DFT results

| crystal | space group | case | theory | volume [Å³/atom] | measured |
|---|---|---|---|---|---|
| zirconium monotelluride | I4_1md | - | r2SCAN+rVV10 | 24.1 | ZrTe (P-6m2): volume = 23.68 Å³/atom (diffraction) |
| Y3SiTe2 | C2/m | - | r2SCAN+rVV10 | 27.8 | - |
| Ir6BeGa4Al | P4mm | - | LDA | 12.9 | - |
| KWO3 | Pm-3m | - | r2SCAN+rVV10 | 12.0 | - |
| BiCd2Te4 | R-3m | - | r2SCAN+rVV10 | 35.6 | - |
| Ba2Zn7(AsO4)6 | P-3 | - | r²SCAN | 14.6 | - |
| La3Cu3Bi4 | I-43d | - | r²SCAN | 25.6 | - |
| ZnBeS2 | P4_12_12 | - | HSE06 | 17.7 | - |
| Pb2NiF6 | P4_2/ncm | - | r2SCAN+U | 13.8 | - |
| Y2AlSiSe4 | P-3m1 | - | HSE06 | 28.4 | - |
| Mg3SbN | Pm-3m | - | r²SCAN | 16.3 | - |
| Cu2GaS3 | Imm2 | - | r²SCAN | 18.2 | - |
| MgHg2Cd8TcS12 | P1 | - | r2SCAN+rVV10 | 24.8 | - |
| LaIr2 | Fd-3m | - | r²SCAN | 19.0 | volume = 18.92 Å³/atom (diffraction) |
| GeSb6Te4 | R-3m | spin-restricted | r2SCAN+rVV10 | 30.8 | - |
| Cu2Ni2Mo3O12 | C2/c | - | r2SCAN+U | 14.8 | - |
| Ca4Ga6O12(O2) | R3m | - | HSE06 | 15.6 | - |
| Pt3Cu4Be16Ge | P-43m | - | r²SCAN | 9.4 | - |
| Zn3OF4 | P-4m2 | - | r2SCAN+rVV10 | 14.2 | - |
| CuAl3Si2O9 | Cm | - | rev-vdW-DF2 | 11.1 | - |
| YAgSe | Pnma | - | r2SCAN+rVV10 | 23.6 | - |
| GdAg24Rh7F48 | P-1 | - | r²SCAN | 14.0 | - |
| ScPt5Si | P4/mmm | - | PBEsol | 15.4 | - |
| W3TeSe5 | Cmc2_1 | - | r2SCAN+rVV10 | 21.6 | - |